DFT results

According to GGA-PBEsol, monoclinic TiNbN2 [C2/m, No. 12] (+0.75% uniaxial strain along [010]) has a density of states within about 0.2 eV of the Fermi energy of 0.406 states/eV per atom, an E_strained − E_unstrained of 0.644 meV per atom and a σ_uniaxial (tensile > 0) of 2.975 GPa.

At the LDA (VWN) level, monoclinic PtAu2NiSi4 [Pm, No. 6] shows a density of states within about 0.2 eV of the Fermi energy of 0.291 states/eV per atom.

At the LDA level, tetragonal InAuP2 [P-4m2, No. 115] shows a density of states within about 0.2 eV of the Fermi energy of 0.215 states/eV per atom and a mean Fermi speed of 6.599 10⁵ m/s.

At the r²SCAN level, Si3C2 [Cm] shows a density of states within about 0.2 eV of the Fermi energy of 0.131 states/eV per atom.

At the r²SCAN level, LiTi3O4 [Cmmm] (at 5 GPa) shows a density of states within about 0.2 eV of the Fermi energy of 0.412 states/eV per atom.

At the GGA-PBE level, hexagonal TaN [P6_3/mmc, No. 194] shows a density of states within about 0.2 eV of the Fermi energy of 0.251 states/eV per atom.

According to GGA-PBEsol, CrNiAs [P-62m] (+2.25% shear strain between [11-20] and [1-100]) has a density of states within about 0.2 eV of the Fermi energy of 0.555 states/eV per atom, a spin polarization ratio near the Fermi energy of 48.13 %, a largest local magnetic moment (spin contribution) of 2.753 μB, an E_strained − E_unstrained of 1.180 meV per atom and a shear stress component of 1.369 GPa. Measurements on unstrained CrNiAs (P-62m) find an ordered moment of 1.25 μB (powder, for Cr, neutron diffraction).

At the rSCAN level, orthorhombic ordered Ta0.5Nb0.5W [Pmmm, No. 47] shows a density of states within about 0.2 eV of the Fermi energy of 0.741 states/eV per atom and a mean Fermi speed of 6.257 10⁵ m/s.

At the GGA-PBEsol level, TiMo3N2 [Imm2] shows a density of states within about 0.2 eV of the Fermi energy of 0.399 states/eV per atom.

According to rev-vdW-DF2, trigonal ordered Sn0.25Ge0.75 [P3m1, No. 156] (+1.5% shear strain between [1-100] and [0001]) has a density of states within about 0.2 eV of the Fermi energy of 0.096 states/eV per atom, an E_strained − E_unstrained of 0.496 meV per atom and a shear stress component of 0.390 GPa.

According to LAK, orthorhombic WMo2Al [Ama2, No. 40] has a density of states within about 0.2 eV of the Fermi energy of 0.438 states/eV per atom.

According to LDA+U, SrCu2O3 [Cmmm] (-3% biaxial strain in the (001) plane) has a density of states within about 0.2 eV of the Fermi energy of 0.295 states/eV per atom.

According to GGA-PBE, purple plague (Al2Au) has a density of states within about 0.2 eV of the Fermi energy of 0.306 states/eV per atom, a mean Fermi speed of 11.01 10⁵ m/s, an arithmetic mean of the Voigt and Reuss shear moduli of 38.12 GPa, an E_Hill of 102.0 GPa, an elastic constant C11 of 139.3 GPa and an elastic constant C12 of 87.27 GPa.

According to LDA, hexagonal MoCoSi [P-62m, No. 189] (+0.75% uniaxial strain along [11-20]) has a density of states within about 0.2 eV of the Fermi energy of 1.143 states/eV per atom.

At the r²SCAN level, trigonal Ti4Nb2CN [P-3m1, No. 164] shows a density of states within about 0.2 eV of the Fermi energy of 0.928 states/eV per atom.

According to WC, PtNiGe2 [P21/m] (+1% biaxial strain in the (001) plane) has a density of states within about 0.2 eV of the Fermi energy of 0.375 states/eV per atom.

At the GGA-PBE level, TiNbRu2 [P4/mmm] (-2.25% uniaxial strain along [110]) shows a density of states within about 0.2 eV of the Fermi energy of 0.828 states/eV per atom, a mean Fermi speed of 3.487 10⁵ m/s, an E_strained − E_unstrained of 5.457 meV per atom and a σ_uniaxial (tensile > 0) of -4.691 GPa.

At the GGA-PBE level, Nb4AsP3 [C2] (+2.4% uniaxial strain along [010], other dimensions held) (remark: doubtful) shows a density of states within about 0.2 eV of the Fermi energy of 0.151 states/eV per atom.

According to GGA-PBEsol, rock salt ScS [Fm-3m, No. 225] has a density of states within about 0.2 eV of the Fermi energy of 0.507 states/eV per atom and a mean Fermi speed of 7.516 10⁵ m/s.

According to revPBE, hexagonal ordered Ta0.5Nb0.5C [P-6m2, No. 187] has a density of states within about 0.2 eV of the Fermi energy of 0.451 states/eV per atom.

According to GGA-PBEsol, orthorhombic NiVAs2 [Pmn2_1, No. 31] has a density of states within about 0.2 eV of the Fermi energy of 0.680 states/eV per atom, a spin polarization ratio near the Fermi energy of -27.04 % and a largest local magnetic moment (spin contribution) of 0.708 μB.

At the GGA-PBE level, monoclinic PdPtSi2 [P2_1/m, No. 11] shows a density of states within about 0.2 eV of the Fermi energy of 0.251 states/eV per atom.

At the LDA level, PtTe2 [P-3m1] (on the lattice of VTe2) shows a density of states within about 0.2 eV of the Fermi energy of 0.675 states/eV per atom.

According to revPBE+D3(BJ), epsilon-Ag3Sn (+2.25% uniaxial strain along [100], other dimensions held) has a density of states within about 0.2 eV of the Fermi energy of 0.283 states/eV per atom.